Simulation summary

## Ti3InO [Cmcm], (011) surface
r²SCAN results
E_vac − EF: 3.80 eV

## ordered In₀.₂Ga₀.₈S (110) [No. 58]
r2SCAN+rVV10 results
E_vac − EF: 4.52 eV

## BaPd2Al2 [I4/mmm], (001) surface
r²SCAN results
E_vac − EF: 1.63 eV

## fcc iridium (110) [No. 225]
r²SCAN results
E_vac − EF: 5.16 eV
lab value: work function 5.42 eV (single crystal, (110) face, recommended value from a review of measurements)

## Li3Mn4As4 [P-42m], (001) surface
r²SCAN results
E_vac − EF: 4.02 eV

## RhH₃ (rhodium hydride) [No. 12], (001) facet
r2SCAN+rVV10 results
E_vac − EF: 5.25 eV

## L12 zirconium trialuminide (221)
r²SCAN results
E_vac − EF: 4.16 eV
lab value: ZrAl3 (phase not stated): work function 3.31 eV (1400 K, approximate)

## PrRe₄B₄ (praseodymium rhenium boride) [No. 86], (100) facet
r²SCAN results
E_vac − EF: 4.72 eV